Formula	Space group	System	Theory	Remark	Result	experiment
Fe3Sb	Pm-3m	-	DFT (PBE)	-	density of states within about 0.2 eV of the Fermi level 0.875 states/eV per atom; mean Fermi velocity 3.210 10⁵ m/s; spin polarisation near the Fermi level -43.04 %; largest spin moment on one atom 2.533 μB	-
SiGe3	#115	-	SevenNet-l3i5 (machine-learned potential)	without LO-TO splitting	top optical phonon 339 cm-1	-
Sc2NbSbO8	Cm	-	r²SCAN+D3(BJ)	doubtful	mean electron mass 1.91 m_e	-
MgO	Fm-3m	at 10 GPa	rigid-ion Morse (force field)	-	volume 9.0 Å³/atom	MgO (Fm-3m) at ambient pressure: volume 9.34 Å³/atom (296 K, diffraction)
Y2ScGaN4	I4/mmm	-	DFT (PBE)	-	lowest optical phonon at the zone centre (negative if imaginary) -216.7 cm⁻¹	-
tetragonal rutile VO2	-	at 6 GPa	AM05	-	density of states within about 0.2 eV of the Fermi level 0.525 states/eV per atom; spin polarisation near the Fermi level 69.24 %; largest spin moment on one atom 0.984 μB	-
cubic Laves phase NbCr2	-	(001) in-plane biaxial strain of +1.2%	DFT (PBEsol)	-	volume 13.6 Å³/atom	unstrained NbCr2 (Fd-3m): volume 14.13 Å³/atom (diffraction)
HfVCrN3	#156	at 4.5 GPa	DFT (PBE)	doubtful: the cell's symmetry or starting geometry may have kept it from a lower structure	lattice constant a 3.054 Å; lattice constant c 7.169 Å; density 9.277 g/cm³; mean distance to the nearest neighbour 2.098 Å; mean distance from the Cr site to its 6 nearest neighbours 2.088 Å	-
SnGeO2	#36	-	rev-vdW-DF2	-	volume 16.5 Å³/atom	-
MoSeTe	-	2D slab, in-plane strain: +3%, biaxial	RPBE	-	energy relative to the unstrained cell 20.23 meV/atom; mean in-plane stress, positive in tension 2.914 N/m	-
η-AuSn4	#68	lattice fixed to that of PtSn4	DFT (PBE)	-	calculated band gap 0.00 eV	-
In4Ga2P5As	Pm	-	DFT (PBE)	-	shortest distance from In to its first shell of neighbours 2.553 Å; longest distance from In to its first shell of neighbours 2.671 Å	-
In4GaBAs6	#8	-	PET-OMAD-S (machine-learned potential)	without LO-TO splitting	top optical phonon 525 cm-1	-
Li2FeNi3O8	#166	-	DFT-LDA	-	volume 8.8 Å³/atom	-
YCoSn4	#65	-	DFT (PBE)	-	net moment 0.00 μB/atom	-
Sn2Si3Ge5	#44	-1.5% axial strain in the [010] direction	DFT-LDA	-	energy relative to the unstrained cell 2.184 meV/atom; uniaxial stress, positive in tension -2.050 GPa	-
Bi2RuFeO6	R3	-1% biaxial strain in the (11-20) plane	DFT (PBEsol)	doubtful	density of states within about 0.2 eV of the Fermi level 0.659 states/eV per atom; spin polarisation near the Fermi level 20.56 %	-
Ba3Ti2SnO9	#25	+4.5% axial strain in the [010] direction	DFT (PBEsol)	-	lattice constant a 3.981 Å; lattice constant b 12.55 Å; lattice constant c 4.028 Å; density 6.357 g/cm³; mean distance to the nearest neighbour 2.125 Å; shortest distance from Sn to its first shell of neighbours 1.990 Å	-
TaNb2C3	#71	-	DFT (PBE)	-	lattice constant a 3.169 Å; lattice constant b 4.480 Å; lattice constant c 9.510 Å; density 9.906 g/cm³; mean distance to the nearest neighbour 2.234 Å; shortest distance from Nb to its first shell of neighbours 2.240 Å	-
Sc2AlN3	#164	-	HSEsol	-	calculated band gap 1.42 eV	-
Ti2PdZn	#123	-	DFT (PBEsol)	-	density 7.349 g/cm³; mean distance to the nearest neighbour 2.696 Å; lattice constant a 3.184 Å; lattice constant c 5.961 Å; mean distance from the Ti site to its 14 nearest neighbours 2.879 Å	-
ZrTi4Nb3N8	#160	+3% axial strain in the [0001] direction	r2SCAN meta-GGA	-	calculated band gap 0.00 eV	-
SiGe	#166	(0001) in-plane biaxial strain of +1%	DFT (PBE)	-	lattice constant a 4.006 Å; lattice constant c 19.39 Å; density 3.724 g/cm³; mean distance to the nearest neighbour 2.430 Å; shortest distance from Si to its first shell of neighbours 2.427 Å; longest distance from Si to its first shell of neighbours 2.433 Å	-
ScBi2GaO6	R3	-1.5% uniaxial strain along [0001]	B3LYP	-	calculated band gap 4.63 eV	-